Simulation summary

revTPSS run on AlFeCo (I4mm, #107) finished: volume per atom = 11.5 A^3/atom
r²SCAN run on V2ErRb3O8 (P-3m1, #164) (remark: not the ground state) finished: volume per atom = 17.4 A^3/atom
SevenNet-0 (machine-learned potential) run on Ta2BaK2O7 (I4/mmm, #139) finished: volume per atom = 15.2 A^3/atom
GGA-PBEsol run on Al2Co8MoTa (P3m1, #156) finished: volume per atom = 11.7 A^3/atom
PET-OMat-S (machine-learned potential) run on InAl7As7Bi (Cm, #8) finished: volume per atom = 25.3 A^3/atom
rVV10 run on Al2OTeCl2 (Pmmn, #59), at a pressure of 1 GPa finished: volume per atom = 20.0 A^3/atom
GGA-PBEsol run on CuIrLa (Imma, #74) finished: volume per atom = 17.8 A^3/atom
GGA-PBEsol run on LiAu2Gd (Fm-3m, #225) finished: volume per atom = 19.8 A^3/atom
r²SCAN run on Ga3Hf2Si (Fddd, #70) finished: volume per atom = 17.3 A^3/atom
SG4 run on Na6PO5Br (F-43m, #216) finished: volume per atom = 16.2 A^3/atom
BLYP run on NiAuAgIn (F-43m) finished: volume per atom = 18.2 A^3/atom
r²SCAN run on Ir2ZrSi2 (I4/mmm, #139) finished: volume per atom = 15.5 A^3/atom
MACE-MPA-0 (machine-learned potential) run on TiSn2O4 (P42/mbc, #135) finished: volume per atom = 15.7 A^3/atom
r²SCAN run on Sc4PdPt2Ga (R-3m), -0.75% uniaxial strain along [0001] finished: volume per atom = 17.9 A^3/atom
HSE run on Ti3PO2 (P-3m1) finished: volume per atom = 11.3 A^3/atom
HSE run on V2Sr3O8 (R-3m, #166), +1.5% biaxial strain parallel to (0001) finished: volume per atom = 14.5 A^3/atom [observed: unstrained V2Sr3O8 (R-3m): volume = 14.10 Å³/atom (diffraction)]
GGA-PBEsol run on chalcopyrite AlAgSe2 finished: volume per atom = 24.1 A^3/atom [observed: volume = 23.83 Å³/atom (diffraction)]
PET-OMat-S (machine-learned potential) run on SnVS3Se (Ima2, #46), +2% biaxial strain parallel to (001) finished: volume per atom = 23.8 A^3/atom
GGA-PBEsol run on Pd2ScSb (Fm-3m, #225) finished: volume per atom = 17.3 A^3/atom
r²SCAN+D3(BJ) run on C14H12N2S4 (P-1, #2), at a pressure of 2 GPa finished: volume per atom = 9.9 A^3/atom
GGA-PBEsol run on Fe2Cu2Sr3O5S2 (I4/mmm, #139) finished: volume per atom = 13.8 A^3/atom
MACE-MPA-0 (machine-learned potential) run on SnHg4S4Te (R3m, #160) finished: volume per atom = 23.8 A^3/atom
GGA-PBEsol run on SnIn2PtO6 (R3, #146) finished: volume per atom = 12.8 A^3/atom
HSEsol run on Ni7Mn (Fm-3m, #225), at a pressure of 16 GPa finished: volume per atom = 10.1 A^3/atom
HISS run on MoP2 (Cmc21, #36) finished: volume per atom = 14.3 A^3/atom
PET-OMat-S (machine-learned potential) run on Ir3Au (I4/mmm) finished: volume per atom = 15.2 A^3/atom
r²SCAN+D3(BJ) run on AtBr2F (Cmc21) finished: volume per atom = 29.1 A^3/atom
PET-OMat-S+D3(BJ) (machine-learned potential) run on Mg3Cd4S6Se (R3m, #160) finished: volume per atom = 24.4 A^3/atom
GGA-PBEsol run on LiTiRhSn (F-43m) finished: volume per atom = 15.1 A^3/atom
r²SCAN run on TaAg3SSe3 (R3m, #160), +2% biaxial strain parallel to (11-20) finished: volume per atom = 30.2 A^3/atom
SevenNet-l3i5 (machine-learned potential) run on Cu5PtNi2 (I4/mmm) finished: volume per atom = 12.0 A^3/atom
WC run on alpha-TeO2 (P41212), +3% biaxial strain in the (001) plane finished: volume per atom = 15.1 A^3/atom [observed: unstrained TeO2 (P41212): volume = 14.70 Å³/atom (diffraction)]